Relaxed structures from a DFT study of Cd on Pb's site in PbSe (Fm-3m)

They can include metastable forms and reference structures, such as a clean host or a free molecule. Learned potentials proposed many of the starting structures, and made any amorphous part.

A periodic cell (CdPb26Se27), relaxed in r2SCAN+rVV10:
54
Lattice="9.2109 0 -9.2109 0 9.2109 -9.2109 9.2109 9.2109 0" pbc="T T T"
Se 9.23 9.209 -15.491
Se 12.29 12.279 -15.354
Se 15.361 15.35 -15.372
Pb 12.29 15.352 -15.35
Pb 9.209 3.066 -12.258
Se 9.202 6.143 -12.284
Pb 12.285 6.145 -12.274
Se 6.135 9.207 -12.296
Pb 9.179 9.21 -12.303
Se 12.269 9.209 -12.277
Se 9.205 12.27 -12.278
Pb 12.276 12.277 -12.277
Se 15.346 12.276 -12.295
Pb 15.353 15.343 -12.288
Pb 9.213 15.355 -12.26
Se 12.271 15.354 -12.282
Cd 9.213 0.016 -9.199
Se 9.215 2.893 -9.216
Pb 6.169 3.068 -9.221
Pb 12.26 3.074 -9.207
Se 6.149 6.148 -9.23
Pb 9.21 6.113 -9.215
Se 12.268 6.149 -9.214
Se 2.931 9.211 -9.205
Pb 6.118 9.209 -9.248
Se 9.212 9.209 -9.219
Pb 12.314 9.217 -9.178
Se 15.491 9.207 -9.233
Se 6.155 12.268 -9.227
Se 12.274 12.271 -9.21
Pb 9.221 12.356 -9.209
Pb 6.166 15.353 -9.217
Pb 12.261 15.359 -9.204
Se 9.208 15.526 -9.223
Se 6.152 3.065 -6.158
Pb 9.22 3.071 -6.166
Se 9.219 6.145 -6.162
Se 6.156 9.208 -6.163
Pb 15.379 9.209 -6.169
Pb 6.153 12.272 -6.154
Se 9.223 12.273 -6.155
Pb 9.221 15.357 -6.162
Pb 3.078 3.076 -6.139
Se 3.075 6.138 -6.145
Pb 6.153 6.147 -6.148
Pb 3.091 9.214 -6.128
Pb 9.248 9.216 -6.11
Se 12.288 9.208 -6.142
Se 3.065 3.064 -3.069
Pb 6.141 3.072 -3.077
Se 6.137 6.14 -3.086
Pb 6.128 9.21 -3.088
Pb 3.046 0.001 -3.046
Se 9.194 9.206 -2.945

A periodic cell (CdPb26Se27, charge +2), relaxed in r2SCAN+rVV10:
54
Lattice="9.2109 0 -9.2109 0 9.2109 -9.2109 9.2109 9.2109 0" pbc="T T T"
Se 8.701 9.21 -16.171
Pb 12.285 9.214 -15.314
Se 12.245 12.267 -15.339
Pb 15.304 12.347 -15.307
Se 15.308 15.35 -15.313
Pb 9.208 3.123 -12.316
Pb 12.266 6.12 -12.269
Se 9.198 6.167 -12.308
Pb 15.306 9.208 -12.298
Se 9.201 12.253 -12.3
Pb 12.267 12.302 -12.269
Pb 9.203 15.302 -12.316
Se 12.27 15.37 -12.273
Pb 9.208 9.214 -12.203
Se 12.25 9.211 -12.247
Se 15.343 12.258 -12.238
Pb 15.337 15.299 -12.245
Se 6.122 9.207 -12.131
Se 9.272 3.012 -9.268
Pb 9.254 6.02 -9.271
Se 9.28 9.207 -9.288
Pb 9.263 12.41 -9.261
Se 9.265 15.407 -9.271
Pb 6.223 3.121 -9.165
Pb 12.315 3.124 -9.207
Se 6.179 6.129 -9.169
Se 12.298 6.169 -9.199
Se 3.081 9.212 -9.176
Pb 6.133 9.207 -9.219
Pb 12.195 9.209 -9.213
Se 6.182 12.292 -9.165
Se 12.307 12.254 -9.197
Pb 6.218 15.294 -9.17
Pb 12.303 15.301 -9.212
Se 16.176 9.204 -8.703
Pb 9.166 3.128 -6.223
Se 9.166 6.128 -6.179
Se 9.169 12.289 -6.178
Pb 9.157 15.298 -6.233
Pb 3.028 3.122 -6.131
Se 6.101 3.071 -6.099
Pb 6.089 6.076 -6.099
Pb 12.233 6.095 -6.137
Se 3.026 6.163 -6.129
Pb 9.208 9.216 -6.148
Se 12.122 9.215 -6.119
Se 5.973 9.211 -5.982
Pb 15.098 9.21 -5.894
Se 3.062 3.051 -3.059
Se 9.179 9.208 -3.085
Pb 12.274 9.21 -3.071
Pb 6.132 3.116 -3.027
Se 6.131 6.156 -3.033
Cd 0.432 0.036 -0.437

A periodic cell (CdPb63Se64), relaxed in r2SCAN+rVV10:
128
Lattice="-12.2813 0 12.2813 0 12.2813 12.2813 -12.2813 12.2813 0" pbc="T T T"
Cd 0 0.007 0.008
Pb -3.049 3.05 0
Pb -6.141 6.142 0.002
Pb -9.234 9.236 0.006
Se -12.284 12.284 2.921
Pb -3.047 0.002 3.048
Pb -6.136 3.074 3.07
Se -3.068 3.072 3.07
Pb -9.208 6.145 3.076
Se -6.139 6.142 3.071
Pb -3.068 6.141 3.071
Pb -12.278 9.235 3.051
Se -9.209 9.212 3.075
Pb -9.228 12.284 3.056
Pb -6.141 0.001 6.143
Pb -9.214 3.074 6.148
Se -6.141 3.07 6.142
Pb -3.068 3.073 6.138
Pb -12.281 6.141 6.143
Se -9.212 6.143 6.145
Pb -6.14 6.144 6.142
Se -3.069 6.141 6.141
Pb 0.001 6.142 6.143
Pb -15.35 9.21 6.139
Se -12.281 9.215 6.137
Pb -9.211 9.215 6.145
Se -6.14 9.214 6.143
Pb -3.069 9.213 6.144
Se -15.349 12.282 6.136
Pb -12.282 12.284 6.117
Se -9.212 12.283 6.139
Pb -6.14 12.282 6.142
Se -12.281 15.351 6.136
Pb -9.212 15.353 6.144
Pb -9.237 0.002 9.238
Pb -12.284 3.049 9.235
Se -9.212 3.072 9.215
Pb -6.145 3.074 9.215
Se -12.282 6.134 9.22
Pb -9.212 6.142 9.216
Se -6.142 6.142 9.214
Pb -3.073 6.144 9.21
Pb -18.426 9.21 9.215
Se -15.354 9.213 9.21
Pb -12.283 9.207 9.209
Se -9.211 9.213 9.215
Pb -6.14 9.213 9.214
Se -3.071 9.21 9.212
Pb -0.002 9.237 9.237
Se -18.429 12.283 9.216
Pb -15.362 12.283 9.203
Se -12.285 12.283 9.188
Pb -9.209 12.284 9.212
Se -6.136 12.283 9.215
Pb -3.051 12.282 9.231
Se -15.353 15.352 9.21
Pb -12.283 15.359 9.207
Se -9.212 15.354 9.215
Pb -6.141 15.353 9.215
Se -12.282 18.431 9.22
Pb -9.211 18.425 9.216
Se -12.281 2.922 12.284
Se -15.345 6.135 12.282
Pb -12.281 6.123 12.284
Se -9.217 6.136 12.285
Pb -6.141 6.142 12.283
Se -18.429 9.215 12.283
Pb -15.357 9.207 12.282
Se -12.281 9.186 12.284
Pb -9.204 9.208 12.287
Se -6.134 9.216 12.284
Pb -3.046 9.235 12.281
Se -21.645 12.284 12.28
Pb -18.449 12.284 12.284
Se -15.377 12.283 12.279
Pb -12.281 12.284 12.284
Se -9.186 12.283 12.287
Pb -6.113 12.285 12.284
Se -2.918 12.283 12.286
Pb -21.514 15.333 12.287
Se -18.429 15.351 12.283
Pb -15.359 15.359 12.281
Se -12.282 15.38 12.283
Pb -9.204 15.361 12.286
Se -6.134 15.351 12.283
Se -15.345 18.43 12.282
Pb -12.281 18.449 12.285
Se -9.217 18.431 12.285
Se -12.282 21.643 12.282
Pb -12.278 3.053 15.333
Se -12.28 6.136 15.347
Se -12.28 18.43 15.347
Pb -18.421 9.214 15.353
Se -15.35 9.213 15.353
Pb -12.279 9.208 15.361
Se -9.209 9.214 15.357
Se -18.426 12.283 15.352
Pb -15.354 12.283 15.356
Se -12.278 12.283 15.378
Pb -9.2 12.284 15.365
Se -6.135 12.283 15.351
Se -21.491 15.356 15.356
Pb -18.421 15.352 15.352
Se -15.351 15.353 15.353
Pb -12.279 15.36 15.361
Se -9.209 15.353 15.356
Pb -21.489 18.423 15.357
Se -18.42 18.423 15.352
Pb -15.349 18.425 15.352
Pb -18.417 21.492 15.354
Se -15.35 21.493 15.352
Se -12.281 9.216 18.431
Se -15.35 12.283 18.428
Se -9.213 12.283 18.43
Se -18.421 15.351 18.423
Pb -15.349 15.352 18.424
Se -12.281 15.35 18.431
Se -21.493 18.424 18.426
Pb -18.421 18.422 18.424
Se -15.35 18.423 18.422
Pb -21.493 21.493 18.43
Se -18.421 21.495 18.424
Pb -12.28 12.284 18.455
Se -15.353 15.354 21.493
Se -18.423 18.424 21.495
Pb -15.354 18.421 21.492
Se -21.494 21.493 21.497
Se -12.278 12.282 21.645

A periodic cell (CdPb26Se27), relaxed in HSE06:
54
Lattice="9.2109 0 -9.2109 0 9.2109 -9.2109 9.2109 9.2109 0" pbc="T T T"
Se 9.225 9.21 -15.485
Pb 6.179 9.212 -15.386
Se 12.289 12.278 -15.355
Se 15.36 15.351 -15.372
Pb 12.292 15.347 -15.346
Pb 9.211 3.057 -12.253
Se 9.201 6.14 -12.284
Pb 12.281 6.149 -12.274
Se 6.135 9.208 -12.295
Pb 9.181 9.209 -12.295
Se 12.27 9.209 -12.28
Se 9.204 12.273 -12.278
Pb 12.277 12.274 -12.278
Se 15.348 12.277 -12.295
Se 12.272 15.349 -12.283
Pb 15.351 15.344 -12.29
Pb 9.212 15.366 -12.256
Pb 3.04 9.211 -12.247
Cd 9.214 0.012 -9.203
Se 9.215 2.905 -9.216
Pb 6.176 3.058 -9.218
Pb 12.257 3.062 -9.208
Se 6.148 6.144 -9.23
Pb 9.212 6.131 -9.215
Se 12.27 6.146 -9.212
Pb 3.048 6.161 -9.207
Se 2.94 9.211 -9.204
Pb 6.125 9.211 -9.247
Se 9.211 9.208 -9.217
Pb 12.306 9.217 -9.183
Se 15.481 9.207 -9.232
Se 6.153 12.272 -9.228
Pb 9.218 12.33 -9.209
Se 12.272 12.275 -9.21
Pb 6.172 15.363 -9.217
Se 9.208 15.508 -9.222
Se 6.152 3.066 -6.158
Pb 9.22 3.062 -6.169
Se 9.218 6.143 -6.161
Pb 0.012 6.159 -6.165
Se 6.153 9.207 -6.161
Pb 6.151 12.274 -6.154
Se 9.221 12.276 -6.157
Pb 3.083 3.08 -6.134
Se 3.077 6.14 -6.146
Pb 6.155 6.145 -6.148
Pb 3.08 9.214 -6.133
Pb 9.248 9.216 -6.119
Se 12.289 9.209 -6.146
Se 3.062 3.069 -3.069
Pb 6.139 3.073 -3.079
Se 6.132 6.138 -3.087
Pb 6.137 9.209 -3.08
Se 9.199 9.207 -2.955

A periodic cell (CdPb26Se27, charge +2), relaxed in HSE06:
54
Lattice="9.2109 0 -9.2109 0 9.2109 -9.2109 9.2109 9.2109 0" pbc="T T T"
Se 8.673 9.209 -16.179
Se 12.241 12.266 -15.339
Pb 15.299 12.354 -15.302
Pb 12.229 15.298 -15.349
Se 15.306 15.354 -15.308
Pb 9.208 3.129 -12.313
Pb 12.264 6.114 -12.27
Se 9.198 6.166 -12.307
Se 9.2 12.252 -12.301
Pb 12.266 12.308 -12.269
Pb 9.204 15.298 -12.312
Se 12.273 15.374 -12.273
Pb 9.216 9.212 -12.174
Se 12.249 9.211 -12.246
Se 15.343 12.26 -12.235
Pb 15.338 15.29 -12.241
Se 6.119 9.206 -12.135
Se 9.271 3.02 -9.267
Pb 9.259 6.017 -9.275
Se 9.278 9.206 -9.284
Pb 9.267 12.414 -9.266
Se 9.265 15.396 -9.268
Pb 6.232 3.141 -9.158
Pb 12.311 3.13 -9.209
Se 6.182 6.134 -9.166
Se 12.301 6.17 -9.198
Se 3.084 9.212 -9.18
Pb 6.133 9.207 -9.234
Pb 12.167 9.211 -9.221
Se 6.183 12.288 -9.164
Se 12.308 12.255 -9.197
Pb 6.228 15.274 -9.164
Pb 12.299 15.295 -9.214
Se 16.182 9.203 -8.677
Pb 9.158 3.148 -6.232
Se 9.164 6.13 -6.181
Se 9.167 12.286 -6.181
Pb 9.15 15.279 -6.243
Pb 3.025 3.131 -6.133
Se 6.097 3.066 -6.095
Pb 6.084 6.067 -6.095
Se 3.024 6.162 -6.13
Pb 3.109 9.213 -6.105
Pb 9.224 9.217 -6.146
Se 12.126 9.216 -6.115
Se 5.982 9.211 -5.992
Pb 15.103 9.211 -5.899
Se 3.064 3.047 -3.06
Pb 6.096 9.209 -3.12
Se 9.182 9.208 -3.086
Pb 12.27 9.21 -3.068
Pb 6.131 3.125 -3.025
Se 6.13 6.155 -3.029
Cd 0.433 0.042 -0.438

A periodic cell (CdPb26Se27), relaxed in DD-RSH-CAM:
54
Lattice="9.2109 0 -9.2109 0 9.2109 -9.2109 9.2109 9.2109 0" pbc="T T T"
Se 9.225 9.21 -15.477
Pb 6.177 9.212 -15.384
Se 12.289 12.278 -15.355
Se 15.36 15.352 -15.372
Pb 12.292 15.347 -15.346
Pb 9.211 3.058 -12.256
Se 9.201 6.141 -12.283
Pb 12.28 6.148 -12.275
Se 6.137 9.208 -12.294
Pb 9.183 9.209 -12.293
Se 12.27 9.209 -12.279
Se 9.204 12.273 -12.277
Pb 12.277 12.274 -12.279
Se 15.348 12.277 -12.295
Se 12.272 15.35 -12.283
Pb 15.351 15.345 -12.29
Pb 9.212 15.365 -12.258
Pb 3.042 9.211 -12.249
Cd 9.214 0.013 -9.203
Se 9.215 2.913 -9.216
Pb 6.173 3.059 -9.218
Pb 12.26 3.063 -9.208
Se 6.149 6.145 -9.229
Pb 9.212 6.133 -9.215
Se 12.269 6.147 -9.212
Pb 3.05 6.16 -9.207
Se 2.948 9.211 -9.204
Pb 6.128 9.21 -9.245
Se 9.211 9.209 -9.217
Pb 12.303 9.217 -9.185
Se 15.473 9.207 -9.232
Se 6.154 12.271 -9.228
Pb 9.218 12.326 -9.21
Se 12.271 12.274 -9.21
Pb 6.17 15.362 -9.217
Se 9.208 15.501 -9.222
Se 6.152 3.065 -6.158
Pb 9.22 3.063 -6.167
Se 9.218 6.144 -6.162
Pb 0.011 6.158 -6.163
Se 6.153 9.207 -6.161
Pb 6.151 12.275 -6.153
Se 9.221 12.276 -6.158
Pb 3.083 3.079 -6.134
Se 3.076 6.14 -6.146
Pb 6.155 6.144 -6.148
Pb 3.08 9.214 -6.133
Pb 9.245 9.216 -6.122
Se 12.288 9.209 -6.147
Se 3.062 3.068 -3.068
Pb 6.139 3.072 -3.079
Se 6.132 6.138 -3.087
Pb 6.137 9.209 -3.08
Se 9.2 9.208 -2.962

A periodic cell (CdPb26Se27, charge +2), relaxed in DD-RSH-CAM:
54
Lattice="9.2109 0 -9.2109 0 9.2109 -9.2109 9.2109 9.2109 0" pbc="T T T"
Se 8.666 9.21 -16.177
Pb 12.306 9.213 -15.316
Se 12.243 12.265 -15.339
Pb 15.302 12.35 -15.304
Pb 12.231 15.3 -15.349
Se 15.307 15.354 -15.309
Pb 9.208 3.127 -12.313
Pb 12.265 6.116 -12.271
Se 9.199 6.167 -12.307
Pb 15.307 9.208 -12.318
Se 9.201 12.252 -12.3
Pb 12.267 12.306 -12.269
Pb 9.204 15.301 -12.312
Se 12.273 15.374 -12.274
Pb 9.218 9.213 -12.187
Se 12.251 9.211 -12.248
Se 15.343 12.259 -12.236
Pb 15.339 15.293 -12.242
Se 6.121 9.206 -12.129
Se 9.27 3.018 -9.266
Pb 9.256 6.02 -9.274
Se 9.285 9.206 -9.291
Pb 9.265 12.411 -9.264
Se 9.264 15.4 -9.268
Pb 6.229 3.134 -9.158
Pb 12.311 3.127 -9.209
Se 6.181 6.133 -9.168
Se 12.299 6.17 -9.199
Se 3.094 9.212 -9.179
Pb 6.141 9.207 -9.225
Pb 12.18 9.211 -9.223
Se 6.183 12.289 -9.165
Se 12.307 12.254 -9.198
Pb 6.225 15.281 -9.166
Pb 12.299 15.298 -9.213
Se 16.178 9.202 -8.67
Pb 9.159 3.141 -6.228
Se 9.166 6.129 -6.181
Pb 9.214 9.216 -6.153
Se 9.169 12.286 -6.18
Pb 9.151 15.285 -6.24
Pb 3.026 3.128 -6.133
Se 6.098 3.066 -6.097
Pb 6.087 6.071 -6.098
Se 3.025 6.163 -6.13
Se 12.12 9.216 -6.117
Se 5.976 9.211 -5.985
Pb 15.097 9.211 -5.894
Se 3.064 3.047 -3.061
Se 9.181 9.209 -3.096
Pb 12.271 9.21 -3.068
Pb 6.132 3.122 -3.026
Se 6.131 6.156 -3.031
Cd 0.43 0.041 -0.434
